Computed values

Compound & Space group & Case & Method & Remark & Highest-frequency Γ mode without LO–TO splitting [cm-1] & measured \\
\hline
ordered W0.5Mo0.5O3 & - & two-dimensional (2D) nanosheet & DFT-PBEsol & without LO-TO splitting & 1046 & - \\
cesium hexabromoselenate & Fm-3m, cubic & +2.4% uniaxial strain along [111] & DFT-PBEsol & without LO-TO splitting & 220 & - \\
ordered Sn0.1Si0.9 & R3m, rhombohedral & - & GFN1-xTB (tight binding) & without LO-TO splitting & 468 & - \\
ordered Ta0.5Nb0.5 & Pm-3m, cubic & - & DFT-PBE & without LO-TO splitting & 191 & - \\
α-Sn & Fd-3m & - & DFT-PBE & without LO-TO splitting & 173 & Sn (diamond cubic (alpha-Sn), Fd-3m): highest zone-centre phonon 198 cm⁻¹ (film, 300 K, Raman spectroscopy) \\
wurtzite Si0.5Ge0.5 & P63mc, hexagonal & -1.2% uniaxial strain along [11-20] & GFN1-xTB (tight binding) & without LO-TO splitting & 339 & Si0.5Ge0.5 (diamond-type random alloy, Fd-3m): highest zone-centre phonon 490 cm⁻¹ (film, 300 K, Raman scattering) \\
Fe2CoPt5Ni2 & P4mm, tetragonal & - & PET-OMat-S (machine-learned potential) & without LO-TO splitting & 246 & - \\
ordered GaTe0.25Se0.75 & P3m1, trigonal & -1.2% uniaxial strain along [11-20] & PBE+D3(BJ) & without LO-TO splitting & 304 & - \\
ZrWS4 & P2/m, monoclinic & - & rVV10 & without LO-TO splitting & 349 & - \\
NiCu6Al & R-3m, rhombohedral & - & SevenNet-l3i5 (machine-learned potential) & without LO-TO splitting & 292 & - \\
ordered MgS0.5Te0.5 & P3m1, trigonal & - & MACE-MPA-0 (machine-learned potential) & without LO-TO splitting & 319 & - \\
ThCr2Si2-type LaPd2As2 & - & -1% biaxial strain in the (001) plane & DFT (LDA) & without LO-TO splitting & 243 & - \\
TiGe & P63/mmc & - & MACE-MPA-0 (machine-learned potential) & without LO-TO splitting & 282 & - \\
ordered ZnS0.5Se0.5 & R3m, rhombohedral & - & PET-OMat-S (machine-learned potential) & without LO-TO splitting & 285 & - \\
LaLuAl2O6 & Imm2, orthorhombic & - & MACE-MPA-0 (machine-learned potential) & without LO-TO splitting & 730 & - \\
antifluorite Li2Te & Fm-3m & - & vdW-DF-C09 & without LO-TO splitting & 319 & - \\
Ge3Si3N8 & P-6 & +1% uniaxial strain along [0001], other dimensions held & DFT-PBEsol & without LO-TO splitting & 967 & - \\
W3TaGeSi7 & Imm2, orthorhombic & - & SevenNet-0 (machine-learned potential) & without LO-TO splitting & 341 & - \\
MoN & P63/mmc & -1.6% biaxial strain in the (0001) plane & DFT-PBEsol & without LO-TO splitting & 636 & - \\
hexagonal cesium magnesium chloride & P63/mmc, hexagonal & -4.5% biaxial strain in the (0001) plane, other dimensions held & PET-OMAD-S (machine-learned potential) & without LO-TO splitting & 392 & - \\
B1 zirconium nitride & - & -2.4% uniaxial strain along [110] & DFT (r2SCAN) & without LO-TO splitting & 508 & - \\
LaHg2 & P6/mmm, hexagonal & -3% biaxial strain in the (0001) plane & DFT-PBEsol & without LO-TO splitting & 137 & - \\
HfGeSi2O8 & I-4m2, tetragonal & - & SevenNet-0 (machine-learned potential) & without LO-TO splitting & 1026 & - \\
AlB5N5As & Cm, monoclinic & - & PET-OMat-S+D3(BJ) (machine-learned potential) & without LO-TO splitting & 1409 & - \\